With HSE06 with spin-orbit coupling, we obtain for sodium bismuth sulfide (space group Fd3̄m, cubic) a computed band gap E_g of 1.68 eV. As measured, NaBiS2 (alloy, Fm-3m) has a band gap of 1.4 eV (nanostructure, optical absorption).
Calculations on Be₂MgSSe₃Zn (space group Pm, monoclinic) with r2SCAN+rVV10 yield a bulk elastic modulus of 71 GPa.
Calculations on BaPtSb (space group I41md) with r2SCAN meta-GGA yield a formation energy per atom of -1.09 eV atom⁻¹.
With r2SCAN+rVV10, we obtain for K₃Sb₆Te₄Ti₈ (0001) (space group R3̄m, rhombohedral) a γ_surf of 0.28 J m-2.
With r2SCAN meta-GGA, we obtain for Ni6Cu3Ga2Si (space group P-3m1) a shear modulus G of 86 GPa and a Young's modulus of 224 GPa.
Calculations on Li₂NaNi₂O₄ (space group C2/m, monoclinic) with r2SCAN meta-GGA (remark: the magnetic order is undecided) yield a total magnetic moment per atom of 0.11 Bohr magnetons per atom.
Calculations on B₂C₁₄CsLi (0001) (space group P6̄m2, hexagonal) with r2SCAN meta-GGA yield a WF of 1.25 eV.
Calculations on hcp Ho (space group P63/mmc) with r2SCAN meta-GGA (remark: 4f levels left out) yield a computed band gap E_g of 0.00 eV. As measured, Ho (P63/mmc) has a band gap of 0 eV (a metal, no gap).
With r2SCAN+rVV10, we obtain for B20 ruthenium monosilicide a volume per atom of 12.9 Å³/atom.
With r2SCAN meta-GGA, we obtain for Fe₂GaNi inverse Heusler alloy a total magnetic moment per atom of 1.33 Bohr magnetons per atom. Experimentally, it has a saturation moment per atom of 1.222 μB (inverse Heusler, Hg2CuTi type, SQUID magnetometry).
With derived from HSE06, and from the study of doping limits (r2SCAN, against HSE06's band edges), we obtain for Ga₂GeMgP₄ (space group Pc, monoclinic) an energy difference between the n-type and p-type doping limits of 0.50 eV.
Calculations on Ba₄KO₄ (space group I4/m, tetragonal) with r2SCAN meta-GGA yield a volumetric mass density of 4.90 g cm⁻³, an energy relative to the most stable decomposition products of 96 meV per atom and an E_coh of 4.62 eV atom⁻¹.